Simulation summary

Calculations on Bi3SbSeTe5 (space group R3m) (at 0.5 GPa) with HSE06+D3 yield a volume of 32 Å³/atom.
Calculations on Rb2KNaCu2P2 (space group Pm) with HSE06 yield a volume of 27 Å³/atom.
With PBEsol, we obtain for 33R-SiC (space group R3m) (-1.2% biaxial strain in the (10-10) plane) an electron effective mass of 0.48 m_e. When unstrained SiC (phase not stated) is measured, the electron mass is 0.6 m_e (mean value).
With PET-OMat-S (machine-learned potential), we obtain for HfTiGe2O8 (space group Imm2) (biaxial ε∥ = +0.75%, (001) plane) an energy relative to the unstrained cell of 1.162 meV/atom and a mean in-plane stress, positive in tension of 2.274 GPa.
Calculations on IrTeF (space group P3m1) with r2SCAN+D3(BJ) yield a volume of 19 Å³/atom.
Calculations on D022 titanium trialuminide with mBEEF yield a density of states within about 0.2 eV of the Fermi level of 0.428 states/eV per atom and a mean Fermi velocity of 4.795 10⁵ m/s.
With PET-OMat-S (machine-learned potential), we obtain for In3Al2P5 (space group C2/m) a volume of 19 Å³/atom.
Calculations on lead metastannate (PbSnO3) (space group R3c) with PET-OMat-S (machine-learned potential) yield a volume of 14 Å³/atom. In the lab, PbSnO3 (Fd-3m) shows a volume of 15.39 Å³/atom (diffraction).